First-principles data

Ge3C in P-3m1 by r²SCAN → atomic volume 17.2 Å³/atom
Cl4 Cs1 H2 Rb1 in I422, #97 by mTASK (remark: doubtful) → hole effective mass (harmonic mean over directions) 2.263 m₀
hcp Ru in P6_3/mmc, #194, [1-100] axis strained uniaxially by -1% by GGA-PBEsol (remark: without LO-TO splitting) → highest Γ-point phonon frequency 263 1/cm
cotunnite-type PbBr2 in Pnma, #62 by GGA-PBEsol → mass density 6.822 g/cc, mean nearest-neighbour distance 2.976 Å, a-axis lattice constant 7.949 Å, lattice parameter b 4.679 Å, lattice constant c 9.607 Å, average distance from the Br site to the atoms in its nearest-neighbour shell 3.108 Å [lab value: density = 6.66 g/cm³, a = 8.059, b = 4.732, c = 9.54 Å (diffraction, on the paper's own axes)]
K2CaPbO4 in P2/m by EV93 → computed band gap E_g 1.71 eV
Cu2 Sr1 Te2 in I4/mmm, #139 by GGA-PBEsol → atomic volume 23.5 Å³/atom
Ag1 As2 Ge1 P1 Si1 in P1, #1 by GGA-PBEsol → average distance from As to its 4 nearest neighbors 2.457 Å
Ga1 Zr2 in I4/mcm, #140 by HISS (remark: without LO-TO splitting) → highest Γ-point phonon frequency 238 1/cm
HfTi2V6Mn3 in Immm, -2.4% biaxial strain in the (001) plane by r²SCAN → lowest optical-branch frequency at the BZ center (negative for an imaginary mode) 138.9 1/cm
In1 O1 Ti3 in Pm-3m, #221 by r²SCAN → electronic DOS in a window of about ±0.4 eV centered on the Fermi energy 0.785 states/eV per atom, spin polarization near the Fermi level 19.51 %, largest local magnetic moment (spin contribution) 0.653 Bohr magnetons
C2 Hf4 Sn1 Zn1 in P-6m2, #187 by SevenNet-l3i5 (machine-learned potential) → lowest optical-branch frequency at the BZ center (negative for an imaginary mode) 42.83 1/cm
Pb3 Sn2 Te6 Zn1 in C2/m, #12 by GGA-PBEsol (remark: doubtful: differences from other cells or methods may come from unequal k-meshes, smearings or other settings) → bulk modulus 45 GPa
Cd4SnSe5 in I4/mmm by TM → formation energy -0.50 eV atom⁻¹
Si4 Ta1 Zr3 in Pm, #6 by HSE → electronic DOS in a window of about ±0.2 eV centered on the Fermi energy 0.350 states/eV per atom
Eu10MgCd in I4/mmm by GGA-PBEsol → atomic volume 34.9 Å³/atom
Ag1 Al2 Ti1 in P4/mmm, #123 by r²SCAN → electronic DOS in a window of about ±0.2 eV centered on the Fermi energy 0.495 states/eV per atom, mean Fermi speed 4.225 10⁵ m/s, VRH shear modulus G 55.10 GPa, Young's modulus (Voigt–Reuss–Hill average) 142.8 GPa, elastic stiffness constant C11 206.9 GPa, elastic stiffness constant C12 49.15 GPa